{"compound": "intermetallic WAl4", "space_group": "Cm, No. 8", "method": "AM05", "unit-cell parameter a [angstrom]": 5.236, "lattice parameter b [angstrom]": 17.646, "length of lattice vector c [angstrom]": 5.191, "angle between the a and c axes [degrees]": 99.87}
{"compound": "zircon-type lutetium phosphate", "measured": "volume 11.44 Å³/atom (298 K, diffraction)", "method": "vdW-DF2", "average volume per atom [Å^3/atom]": 12.2}
{"compound": "monoclinic lead chromate", "measured": "b = 7.406 Å (4.5 K, time-of-flight neutron powder diffraction, on the paper's own axes)", "method": "rVV10", "unit-cell parameter a [angstrom]": 6.876, "lattice parameter b [angstrom]": 7.489, "length of lattice vector c [angstrom]": 8.791, "angle between the a and c axes [degrees]": 127.37}
{"compound": "FeTe2O5Br", "space_group": "P21/c, No. 14", "method": "PBE0", "characteristic Debye temperature Θ [K]": 236}
{"compound": "K2EuSiSe5", "space_group": "P21/c, No. 14", "method": "revPBE", "unit-cell parameter a [angstrom]": 11.968, "lattice parameter b [angstrom]": 10.242, "length of lattice vector c [angstrom]": 9.210, "angle between the a and c axes [degrees]": 91.06}
{"compound": "body-centered cubic vanadium", "measured": "bulk modulus 157 GPa (shock wave)", "method": "BLYP", "K0 [GPa]": 170}
{"compound": "matlockite-type lead fluorobromide", "measured": "a = 4.18, c = 7.59 Å (PbFCl type)", "method": "r2SCANh", "unit-cell parameter a [angstrom]": 4.173, "length of lattice vector c [angstrom]": 7.733}
{"compound": "silver gold telluride (AgAuTe4)", "space_group": "P2/c, No. 13", "measured": "b = 4.478 Å (X-ray structure refinement, on the paper's own axes)", "method": "r2SCAN+D3", "unit-cell parameter a [angstrom]": 8.932, "lattice parameter b [angstrom]": 4.512, "length of lattice vector c [angstrom]": 10.193, "angle between the a and c axes [degrees]": 124.05}
{"compound": "alpha-MnMoO4", "space_group": "C2/m", "measured": "formation enthalpy -290.7 kcal/mol, or -2.101 eV/atom (298 K)", "method": "vdW-DF-cx", "formation enthalpy [eV atom⁻¹]": -1.87}
{"compound": "α-AgGaO2", "space_group": "R-3m", "measured": "AgGaO2 (Pna21): volume 13.59 Å³/atom (293 K, diffraction)", "method": "PBEsol", "average volume per atom [Å^3/atom]": 11.9}
{"compound": "FeB-type HfSi", "space_group": "Pnma", "measured": "formation enthalpy -142 kJ/mol (298 K)", "method": "HSE06, corrected for spin-orbit coupling", "formation enthalpy [eV atom⁻¹]": -0.89}
{"compound": "CeTe3 (cerium tritelluride)", "space_group": "Cmcm, No. 63", "measured": "b = 26.02 Å (single crystal, X-ray diffraction, on the paper's own axes)", "method": "revTPSS", "unit-cell parameter a [angstrom]": 4.385, "lattice parameter b [angstrom]": 25.618, "length of lattice vector c [angstrom]": 4.391}
{"compound": "B3 aluminum antimonide", "system": "on the r2SCAN+rVV10 structure", "measured": "electronic permittivity 10.24 (zincblende, from refractive index)", "method": "HSE06", "remark": "on the structure from r²SCAN+rVV10", "high-frequency dielectric constant": 9.95}
{"compound": "corundum-type Ti2O3", "space_group": "R-3c", "measured": "volume 10.44 Å³/atom (diffraction)", "method": "r2SCAN+rVV10", "average volume per atom [Å^3/atom]": 10.2}
{"compound": "C14 CaMg2", "measured": "a = 6.23 Å (hP12)", "method": "BLYP", "unit-cell parameter a [angstrom]": 6.270, "length of lattice vector c [angstrom]": 10.125}
{"compound": "FeAl2O4", "space_group": "Fd-3m", "method": "vdW-DF-cx", "m_spin(Fe) [Bohr magnetons]": 3.13}
{"compound": "hexagonal lutetium manganite", "space_group": "P63cm, No. 185", "measured": "ordered moment 3.7 μB (hexagonal YMnO3 type, for Mn, neutron diffraction)", "method": "optB86b-vdW", "m_spin(Mn) [Bohr magnetons]": 3.04}
{"compound": "zinc-blende gallium antimonide", "system": "on the r2SCAN+rVV10 structure", "measured": "bulk modulus 57 GPa (zincblende)", "method": "RPA", "K0 [GPa]": 58}
{"compound": "α-CoI2", "space_group": "P-3m1", "method": "PBE0", "remark": "in its own antiferromagnetic order", "magnetic moment [μB/atom]": 0.00}
{"compound": "cubic perovskite KMnF3", "space_group": "Pm-3m", "method": "PBE+D3", "formation enthalpy [eV atom⁻¹]": -2.60}
{"compound": "beta-sodium ferrite", "measured": "ordered moment 4.2 μB (β, for Fe, 290 K)", "method": "vdW-DF-cx", "m_spin(Fe) [Bohr magnetons]": 3.20}
{"compound": "ScAu", "space_group": "Pm-3m", "measured": "volume 19.14 Å³/atom (diffraction)", "method": "HSEsol", "average volume per atom [Å^3/atom]": 19.0}
{"compound": "spinel MnFe2O4", "space_group": "Fd-3m", "measured": "formation enthalpy -293.5 kcal/mol (spinel, 298 K, galvanic cell EMF)", "method": "r2SCAN0", "formation enthalpy [eV atom⁻¹]": -2.13}
{"compound": "orthorhombic VIr", "method": "LAK", "formation enthalpy [eV atom⁻¹]": -0.64}